IrPdSi₂ (Pmn2₁), (100) slab, film 5.3 angstroms in thickness | PBEsol | mean distance to the nearest neighbour: 2.353 Å | distance between the film's outermost nuclei: 3.403 Å | shortest distance between two atoms: 2.316 Å
SrZnPF, (100) film, about 8 Å thick | optB88-vdW | ionization energy: 4.1 eV
Ga₂In₂As₃Sb (Pmm2) | PBEsol | volume: 27 Å³/atom
L21 ScCu₂In, (110) slab, film 9.1 angstroms in thickness | PBE | surface energy: 1.3 J/m2
CsKNa₂Se₂ (P4̄m2) | r²SCAN | theoretical band gap: 2.0 eV
Si₂GeC (P4̄m2) | r²SCAN (remark: doubtful: it includes the strain energy of another functional's geometry) | energy of mixing from SiC and SiGe in the F-43m structure: 454.7 meV/atom
Al2NP (P3m1), (11-20) surface, 8.7 Å film | BLYP | electron affinity: 3.6 eV
Mg₃Cd₅S₈ (Pm) | HSE06 | theoretical band gap: 3.0 eV
RbAuS (Cmcm), (100) surface, 16.5 Å film | PBEsol | electron affinity: 2.4 eV
Hf2SSe3 (Pm), Te substituting for Se (site 1 of 3), 1 in 12 | HSE06@PBE | theoretical widest gap near the Fermi level: 1.168 eV | theoretical gap between filled and empty levels: 1.168 eV; vs lab value: undoped Hf2SSe3 (alloy, P-3m1): band gap = 1.35 eV (300 K, optical absorption edge)
NaMgF3 (Pnma), (001) surface, 10.7 Å film | HSE06@PBE | electron affinity: 1.7 eV
orthorhombic tridymite (SiO2) (C2221), (110) surface, 13.2 Å film | LDA | electron affinity: 5.4 eV; vs lab value: SiO2 (amorphous): electron affinity = 0.9 eV (298 K)
GaBi (P4/nmm), (100) slab, film 11.7 angstroms in thickness | PBEsol (remark: doubtful: it includes the strain energy of another functional's geometry) | surface energy: 0.6 J/m2
InGaSeTe, neutral In monovacancy (V_In) in a sheet, 36-atom supercell | PBE | theoretical widest gap near the Fermi level: 0.353 eV | theoretical gap between filled and empty levels: 0.000 eV
ω-Hf | LDA | lattice constant a: 4.860 Å | lattice constant c: 3.032 Å | density: 14.34 g/cm³ | mean distance to the nearest neighbour: 2.881 Å | shortest distance between two atoms: 2.806 Å; vs lab value: Hf (hcp, P63/mmc): density = 13.31 g/cm³
sinoite (Si₂N₂O), (110) slab, film 14.2 angstroms in thickness | HSE06@PBE | theoretical band gap: 5.3 eV
CdHfO₃ (R3c) | PBEsol | static dielectric constant: 25
Zr2CN (R-3m), S substituting for N, 1 in 7 | optB88-vdW (remark: doubtful: it includes the strain energy of another functional's geometry) | substitution energy: 1.9 eV
Sc₂In (P6₃/mmc), (112̄0) slab, film 7.6 angstroms in thickness | PBE | work function: 3.8 eV
scheelite-type ZrSiO₄, (001) slab, film 5.2 angstroms in thickness | PBE | electron affinity: 3.4 eV
Mn₃Ir (P6₃/mmc) | RPBE | formation energy: -0.1 eV/atom
AlNbTe4 (P2/m), sheet, 2 layers | LDA | work function: 5.2 eV
kyanite (Al₂SiO₅), Ga dopant on a Si site (Ga_Si) (site 2 of 2), 1 out of 4 | r²SCAN | substitution energy: 5.6 eV
Li2Ag2Sn2Sb3As (Fmm2) | PBE | mean distance from As to its 6 nearest neighbours: 2.711 Å